First-principles data

Task: estimate the DFT-r2SCAN result for Ca1 Fe1 N2 (Fdd2, #43).
Answer: bulk elastic modulus 122 GPa

Task: estimate the r2SCAN+rVV10 result for Cd1 In1 Sb1 Te1 (R3m, #160).
Answer: bulk elastic modulus 44 GPa

Task: estimate the r2SCAN+U result for Fe1 In1 O3 (R3m, #160).
Answer: bulk elastic modulus 187 GPa

Task: estimate the r2SCAN+U result for F15 Fe2 Mn2 Os1 (P2_1/c, #14).
Answer: bulk elastic modulus 21 GPa

Q: What does DFT-PBEsol give for Ag2 Hg5 Te8 Tl4 (P-1, #2)?
A: The bulk elastic modulus is 29 GPa.

Task: estimate the DFT-r2SCAN result for GaAsSe (Pbam).
Answer: bulk elastic modulus 17 GPa

Q: What does DFT-r2SCAN give for La1 Pt1 Sb1 (F-43m, #216)?
A: The bulk elastic modulus is 92 GPa.

Task: estimate the DFT-r2SCAN result for Ga1 Mn3 Sn4 Zr3 (P6_3/mmc, #194).
Answer: bulk elastic modulus 99 GPa

Q: What does DFT-r2SCAN give for Ba3 Hf2 O7 (I4/mmm, #139)?
A: The bulk elastic modulus is 135 GPa.

Q: What does DFT-r2SCAN give for Cu3 O12 V4 (Im-3, #204)?
A: The bulk elastic modulus is 243 GPa.

Q: What does DFT-r2SCAN give for Eu2Co4GeP3 (P4mm)?
A: The bulk elastic modulus is 83 GPa.

Task: estimate the r2SCAN+D4 result for As2 Se3 (C2/m, #12).
Answer: bulk elastic modulus 26 GPa
As measured, As2 Se3 (amorphous) has a bulk modulus of 14.37 GPa (298 K, adiabatic).

Task: estimate the DFT-PBEsol result for Al2 Mn4 Mo1 Ta1 (P4/mmm, #123).
Answer: bulk elastic modulus 229 GPa

Task: estimate the DFT-r2SCAN result for Ru2 Sc1 Si2 Sm1 (P4/nmm, #129).
Answer: bulk elastic modulus 103 GPa

Task: estimate the DFT-r2SCAN result for O9 Sr2 V5 (P4/mmm, #123).
Answer: bulk elastic modulus 190 GPa

Q: What does r2SCAN+U give for FePO4 (P-42c)?
A: The bulk elastic modulus is 58 GPa.
In the lab, FePO4 (P3121) shows a bulk modulus of 24.2 GPa (high-pressure neutron powder diffraction).